Computed values

Compound  Symmetry  Case  Functional  Remark  Result  expt.
triclinic BiNbO4  -  biaxially strained by +1% in the (010) plane, cell otherwise fixed  DFT-HSE06  -  calculated energy band gap 3.9 eV  BiNbO4 (P-1): optical gap 3.36 eV (at an unstated temperature, by diffuse reflectance, on a polycrystal)
zirconium cobalt nickel silicide (Zr2CoNiSi2)  C2/m  -  DFT-PBEsol  -  average volume per atom 14 Å³/atom  -
Zr5Ni4Al intermetallic  P4/m  -0.8% uniaxial strain parallel to [110]  DFT-PBEsol  -  DOS within ~0.2 eV of E_F 0.710 states/eV per atom; energy difference ΔE with respect to the unstrained lattice 0.457 meV/atom; uniaxial stress (+ tensile, − compressive) -0.943 GPa  -
ruthenium oxide (RuO4)  C2/c  at a pressure of 1 GPa  SCAN  doubtful  orientationally averaged effective hole mass (harmonic average) 4.471 m0  -
layered LiNiO2  R-3m  -  DFT-r2SCAN  -  a-axis lattice constant 2.856 Å; lattice parameter c 14.07 Å; density ρ 4.894 g/cm^3; average nearest-neighbor distance ⟨d_NN⟩ 1.989 Å; shortest O–X distance (X in the first shell) 1.953 Å; longest O bond length in the first coordination shell 2.099 Å  a = 2.88, c = 14.2 Å (rhombohedral CsCl2I type, X-ray diffraction), density 4.81 g/cm³ (rhombohedral CsCl2I type)
magnesium tin fluoride (MgSnF6)  Fm-3m  -  DFT-PBEsol  doubtful  orientationally averaged effective hole mass (harmonic average) 2.785 m0  -
ordered Sr2Zn0.5Cd0.5Si2OS6  P-4  under uniaxial strain of +3% in the [100] direction, other dimensions fixed  DFT-HSE06  -  calculated direct band gap 4.338 eV; orientationally averaged effective hole mass (harmonic average) 3.768 m0; energy difference ΔE with respect to the unstrained lattice 5.099 meV/atom; uniaxial stress (+ tensile, − compressive) 2.312 GPa  -
Ti8Ru3Ag intermetallic  P4/mmm  -  DFT-PBEsol  -  DOS within ~0.4 eV of E_F 0.902 states/eV per atom; arithmetic mean of the Voigt and Reuss shear moduli 79.91 GPa; Young's modulus E in the Hill approximation 205.4 GPa; C11 307.5 GPa; C12 86.27 GPa; C13 111.2 GPa  -
potassium scandium thallium chloride (K2ScTlCl6)  R3  R3-ordered, unlike-pair fraction 80%  DFT-PBEsol  -  orientationally averaged effective hole mass (harmonic average) 1.441 m0; energy relative to the R3 ordering with 100% unlike pairs -1.385 meV/atom  -
barium niobium oxide (Ba2Nb5O9)  P4/mmm  +1% (001) biaxial strain  DFT-HSE06  -  DOS within ~0.4 eV of E_F 0.116 states/eV per atom; energy difference ΔE with respect to the unstrained lattice 3.590 meV/atom; average of the two in-plane principal stresses (tension taken as positive) 4.318 GPa  -
GaB2N2As  Fmm2  -  r2SCAN+rVV10  -  orientationally averaged effective hole mass (harmonic average) 0.858 m0  -
K4Na2SbBi  P-6m2  -3.6% uniaxial strain parallel to [1-100]  PET-MAD-S 1.6 (machine-learned potential)  -  average volume per atom 38 Å³/atom  -
W8Pt intermetallic  I4/mmm  at a pressure of 4 GPa  DFT-r2SCAN  -  relative volume variation -1.250 %  -
Ni3Au8  C2/m  -  DFT-PBEsol  -  average volume per atom 15 Å³/atom  -
rubidium bismuth vanadium oxide (RbBiV2O6)  I-42m  -  DFT (LDA)  -  DOS within ~0.2 eV of E_F 0.423 states/eV per atom; spin polarisation of the electronic states near the Fermi level 0.82 %; largest atomic spin magnetic moment 0.324 μB  -
Cu2SiSe3  Cc  biaxially strained by +4.5% in the (100) plane, cell otherwise fixed  LC-ωPBE  -  calculated direct band gap 5.699 eV; median photon energy hν for optical transitions 10.02 eV  -
GeTeSe  P-3m1  -  TM  -  DOS within ~0.4 eV of E_F 0.513 states/eV per atom  -
yttrium scandium carbide (Y3Sc3C2)  C2  -  DFT-r2SCAN  -  DOS within ~0.2 eV of E_F 1.080 states/eV per atom  -
MgHf4TiNi6 intermetallic  Imm2  +0.5% (001) biaxial strain  DFT-r2SCAN  -  longest Ni bond length in the first coordination shell 3.245 Å; lattice strain Δd/d_0 of the (001) planes -0.565 %  -
GaBi  I4/m  at 4 GPa  DFT-PBEsol  -  DOS within ~0.2 eV of E_F 0.449 states/eV per atom  -
rock-salt GaTe  Fm-3m  at 2 GPa  DFT-PBEsol  -  DOS within ~0.2 eV of E_F 0.371 states/eV per atom; mean magnitude of the group velocity on the Fermi surface 12.19 10⁵ m/s  -
Cd3AlGa2Bi3Te3  Cc  -  DFT-r2SCAN  -  average volume per atom 34 Å³/atom  -
N  Immm  at a pressure of 3 GPa  rev-vdW-DF2  doubtful: two programs disagree under rev-vdW-DF2  average volume per atom 15 Å³/atom  -
MoPt2 intermetallic  Immm  at a pressure of 12 GPa  DFT-HSE06  -  average volume per atom 14 Å³/atom  MoPt2 (Immm) at ambient pressure: volume 15.06 Å³/atom (diffraction)